Computed values

Q: What does r2SCAN give for ZrTiGe4 (F222) (1 + 1 superlattice)?
A: The cell volume per atom is 17.0 Å³ per atom.

Q: What does r2SCAN give for C1 Ge3 Pb1 (Imm2, No. 44)?
A: The cell volume per atom is 19.6 Å³ per atom.

Q: What does PET-OMat-S (machine-learned potential) give for ordered CrCoSi0.5Ge0.5 (P-6m2, No. 187) ((3,3) superlattice)?
A: The cell volume per atom is 11.8 Å³ per atom.

Task: estimate the r2SCAN result for inverse Heusler Fe2CoSi.
Answer: cell volume per atom 10.8 Å³ per atom

Q: What does PBEsol give for Ca1 Cs1 Mg1 Rb1 Sb2 (Pmm2, No. 25) ((1,1) superlattice)?
A: The cell volume per atom is 37.5 Å³ per atom.

Q: What does SevenNet-l3i5 (machine-learned potential) give for delafossite CuGaO2 (R-3m, No. 166)?
A: The cell volume per atom is 11.4 Å³ per atom.
When CuGaO2 (R-3m) is measured, the volume is 11.32 Å³/atom (diffraction).

Task: estimate the GFN1-xTB (tight binding) result for ordered GaAs0.5P0.5 (Pmc21, No. 26) ((1,1) superlattice).
Answer: cell volume per atom 23.2 Å³ per atom

Task: estimate the MACE-MPA-0 (machine-learned potential) result for Ce2 O3 (P-3m1, No. 164).
Answer: cell volume per atom 15.2 Å³ per atom
In experiments on Ce2 O3 (P321), the volume is 15.80 Å³/atom (diffraction).

Q: What does MACE-MPA-0 (machine-learned potential) give for Bi1 Sb1 Te2 U2 (P21/m, No. 11) ((2,2) superlattice)?
A: The cell volume per atom is 29.0 Å³ per atom.

Task: estimate the PBEsol result for BaSrCaIn2Sb4 (Cm) (1 + 1 superlattice).
Answer: cell volume per atom 31.8 Å³ per atom

Q: What does r2SCAN+rVV10 give for Cd1 Sn1 Te2 (P63mc, No. 186)?
A: The cell volume per atom is 36.5 Å³ per atom.

Q: What does r2SCAN give for Li2 O2 Sr1 (I41/amd, No. 141)?
A: The cell volume per atom is 13.7 Å³ per atom.

Task: estimate the PBEsol result for Ce1 N4 Sr2 Zr1 (P2/c, No. 13) ((2,2) superlattice).
Answer: cell volume per atom 15.5 Å³ per atom

Q: What does HSE06 give for Mo2 Pt1 Ru1 Si2 (Pmc21, No. 26) ((1,1) superlattice)?
A: The cell volume per atom is 14.0 Å³ per atom.

Q: What does PBEsol give for Ag1 Al2 La1 Pd1 Pt1 (P2/c, No. 13) ((2,2) superlattice)?
A: The cell volume per atom is 18.9 Å³ per atom.

Task: estimate the PBEsol+D3(BJ) result for CaCdO2 (P4/mmm) (1 + 1 superlattice).
Answer: cell volume per atom 12.9 Å³ per atom

Q: What does MACE-MPA-0 (machine-learned potential) give for Rh1 Sb1 Ta6 (Pm-3, No. 200) ((1,1) superlattice)?
A: The cell volume per atom is 17.7 Å³ per atom.

Task: estimate the r2SCAN result for Cu4InSb (F-43m).
Answer: cell volume per atom 15.4 Å³ per atom

Task: estimate the optPBE-vdW result for Cd3 Nb1 (Pm-3m, No. 221).
Answer: cell volume per atom 20.2 Å³ per atom
In the lab, Cd3 Nb1 (Pm-3m) shows a volume of 18.72 Å³/atom (diffraction).

Task: estimate the PET-OMAD-S (machine-learned potential) result for ordered Cd0.5Hg0.5Se0.5S0.5 (R3m, No. 160) ((1,1) superlattice).
Answer: cell volume per atom 21.3 Å³ per atom

Q: What does PBEsol give for ordered Ru2Si0.5Ge0.5 (Pmc21, No. 26) ((1,1) superlattice)?
A: The cell volume per atom is 13.2 Å³ per atom.

Task: estimate the r2SCAN result for Cr1 Mn1 Ti4 (Cmme, No. 67) ((2,2) superlattice).
Answer: cell volume per atom 15.1 Å³ per atom

Q: What does PBEsol give for Ni1 Pt2 Zn1 (P4/mmm, No. 123)?
A: The cell volume per atom is 13.3 Å³ per atom.

Task: estimate the PET-OMat-S (machine-learned potential) result for Ti6TlInN2 (P4/mmm) (2 + 2 superlattice).
Answer: cell volume per atom 14.9 Å³ per atom